- Ta4NiAl11 (space group C222): MACE-MPA-0 (machine-learned potential) heat of formation -0.32 eV per atom
- monoclinic Zn3CaO4 (space group Cm): DFT (PBE) heat of formation -1.75 eV per atom
- rhombohedral Sn6PAs3 (space group R-3m): DFT (PBE) heat of formation 0.17 eV per atom
- B4 MgO: DFT (PBE) heat of formation -2.61 eV per atom; vs experiment: MgO (Fm-3m): formation enthalpy = -601.7 kJ/mol (298 K, Kubaschewski thermochemical tables)
- orthorhombic PdLa (space group Cmcm): DFT (r2SCAN) (remark: doubtful: it includes the strain energy of another functional's geometry) heat of formation -0.85 eV per atom; vs experiment: formation enthalpy = -150 kJ/mol (298 K, high temperature calorimetry)
- rhombohedral ZrAl2SrO6 (space group R32): SCAN (remark: doubtful: it includes the strain energy of another functional's geometry) heat of formation -3.39 eV per atom
- rhombohedral Al4As3Sb (space group R3m): DFT (PBE) (remark: doubtful: it includes the strain energy of another functional's geometry) heat of formation -0.39 eV per atom
- cubic In2PdLi (space group Fm-3m): MACE-MPA-0 (machine-learned potential) heat of formation -0.46 eV per atom
- orthorhombic TaScO4 (space group Cmmm): DFT (PBE) heat of formation -3.14 eV per atom
- rhombohedral AlInCu2O4 (space group R-3m): MACE-MPA-0 (machine-learned potential) heat of formation -1.64 eV per atom
- marcasite-type FeSe2 (space group Pnnm): DFT (PBE) (remark: doubtful: it includes the strain energy of another functional's geometry) heat of formation -0.34 eV per atom; vs experiment: formation enthalpy = -108.7 kJ/mol (powder, 298.15 K, assessed thermochemical data)
- HfW2ZrO8 (space group P2/m): AM05 heat of formation -2.53 eV per atom
- trigonal Ga2NP (space group P3m1): AM05 heat of formation -0.19 eV per atom
- tetragonal MgLiAs (space group P4/nmm): PET-OMat-S (machine-learned potential) heat of formation -0.68 eV per atom
- trigonal B2NP (space group P3m1): DFT (PBEsol) heat of formation -0.34 eV per atom
- BaSrPb2O6 (space group P4mm): MACE-MPA-0 (machine-learned potential) heat of formation -1.80 eV per atom